Formula; Symmetry; Case; lab value; Method; Remark; Result
Al2Te3; No. 9; -; Al2Te3 (phase not stated): band gap 2.4 eV; GGA-PBEsol; -; "calculated widest DOS gap near the Fermi level EF 1.350 eV; calculated energy gap between occupied and unoccupied states 1.350 eV"
Cu2ThBa2Se5; No. 12; neutral Th_{i}, supercell size: 30 atoms; -; GGA-PBEsol; -; "calculated widest DOS gap near the Fermi level EF 0.657 eV; calculated energy gap between occupied and unoccupied states 0.091 eV"
ordered CdSe0.5Te0.5; No. 8; neutral Cd_{i}, supercell size: 32 atoms; -; HSE; -; "calculated widest DOS gap near the Fermi level EF 0.669 eV; calculated energy gap between occupied and unoccupied states 0.000 eV"
Ni2SiO4 spinel; -; -; Ni2SiO4 (Pnma): ordered moment 2.08 μB (for Ni, the larger of two sites' moments, at 2 K, by neutron diffraction, on a powder); B3PW91; -; "calculated widest DOS gap near the Fermi level EF 4.458 eV; calculated energy gap between occupied and unoccupied states 4.458 eV; largest on-site spin moment 1.688 Bohr magnetons"
SrClBr; No. 129; neutral Br_{Cl}, supercell size: 24 atoms; -; HISS; -; "calculated widest DOS gap near the Fermi level EF 5.954 eV; calculated energy gap between occupied and unoccupied states 5.954 eV"
AlGa2In4P7; No. 8; neutral Al_{P} (site 3 of 7), supercell size: 42 atoms; -; DD-r²SCANH; -; "calculated widest DOS gap near the Fermi level EF 1.095 eV; largest on-site spin moment 0.160 Bohr magnetons"
In3GaP3As; Amm2; -; -; HLE16; -; "calculated widest DOS gap near the Fermi level EF 0.915 eV; calculated energy gap between occupied and unoccupied states 0.915 eV"
zinc blende Si0.5Ge0.5; No. 216; Zn_{Si}, 1/27 substitution; Si0.5Ge0.5 (alloy, amorphous): optical gap 1.43 eV (film, hydrogenated a-Si,Ge:H, about 50 at.% Ge, magnetron sputtered, Tauc plot); HSE; -; "calculated widest DOS gap near the Fermi level EF 0.541 eV; largest on-site spin moment 0.136 Bohr magnetons"
Cd6Mg2S3Se5; No. 8; neutral Se_{S} (site 3 of 3), supercell size: 32 atoms; -; HSE; -; "calculated widest DOS gap near the Fermi level EF 1.958 eV; calculated energy gap between occupied and unoccupied states 1.958 eV"
Pb2K2O3; No. 199; -; -; GW (G0W0@HSE06); -; "calculated widest DOS gap near the Fermi level EF 2.880 eV; calculated energy gap between occupied and unoccupied states 2.880 eV"
chalcopyrite CuBS2; -; Ga_{B}, 1/10 substitution; CuBS2 (I-42d): optical gap 3.61 eV (at an unstated temperature, by diffuse reflectance, on a powder); GGA-PBEsol; -; "calculated widest DOS gap near the Fermi level EF 1.693 eV; calculated energy gap between occupied and unoccupied states 1.693 eV"
In2TeS4; No. 87; neutral V_{Te}, supercell size: 28 atoms; -; HSE; -; "calculated widest DOS gap near the Fermi level EF 2.001 eV; calculated energy gap between occupied and unoccupied states 0.000 eV; net spin magnetisation per cell 2 Bohr magnetons; largest on-site spin moment 0.508 Bohr magnetons"
Ga2HgSe3Te; No. 1; Ag_{Hg}, 1/5 substitution; -; WC; doubtful: the moment doesn't fit the electron count, so bands are partly filled on this k-mesh; "calculated widest DOS gap near the Fermi level EF 0.854 eV; calculated energy gap between occupied and unoccupied states 0.000 eV"
CdY2Se4; No. 141; P_{Se}, 1/16 substitution; -; HSE; -; "calculated widest DOS gap near the Fermi level EF 0.842 eV; calculated energy gap between occupied and unoccupied states 0.000 eV"
ZrMg2O4; No. 141; Se_{O}, 1/16 substitution; -; r²SCAN; -; "calculated widest DOS gap near the Fermi level EF 3.278 eV; calculated energy gap between occupied and unoccupied states 3.278 eV"
WBi2O6; No. 136; -; -; HISS; -; "calculated widest DOS gap near the Fermi level EF 2.802 eV; calculated energy gap between occupied and unoccupied states 2.802 eV"